Computed values

1. La2Ni2GeSi [P-6m2]: GGA-PBEsol (remark: without LO-TO splitting) top zone-centre optical mode 317 cm-1
2. Sr$_{2}$SeH$_{2}$ [I4/mmm], [110], [001] shear strain component = +4.5%: r²SCAN static dielectric constant ε$_{0}$ 12.5
3. LaH2Br [R-3m], at 1.5 GPa: HSE06+D3 theoretical smallest valence-to-conduction band gap at the same k-point 3.602 eV
4. Ti$_{3}$ZnC [Pm$\bar{3}$m]: GGA-PBEsol ħω_p (directional average) 3.436 eV, ρ$_{0λ}$ averaged over transport directions 13.71 10⁻¹⁶ Ω m², VRH Poisson's ratio 0.213, longitudinal sound speed in the polycrystalline material 7.753 km s⁻¹, transverse wave speed c$_{T}$ in a polycrystalline solid 4.684 km s⁻¹, Θ$_{D}$ (elastic) 639.8 K
5. Lu$_{3}$Zr$_{2}$N$_{4}$ [P$\bar{3}$m1]: OFR2 density of states within about 0.2 eV of the Fermi energy 0.380 states/eV per atom
6. CrCdInF6 [P312]: MS-PBEl average volume per atom 18.3 Å3/atom
7. ScCo$_{2}$In [Fm$\bar{3}$m]: optB86b-vdW elastic stiffness c44 90.42 GPa, VRH Poisson's ratio 0.269, longitudinal sound speed in the polycrystalline material 5.601 km s⁻¹, transverse wave speed c$_{T}$ in a polycrystalline solid 3.150 km s⁻¹, Θ$_{D}$ (elastic) 427.4 K
8. scheelite-type HfSiO$_{4}$: GGA-PBEsol average volume per atom 9.7 Å3/atom [experimental value: HfSiO4 (I41/amd): volume = 10.73 Å³/atom (diffraction)]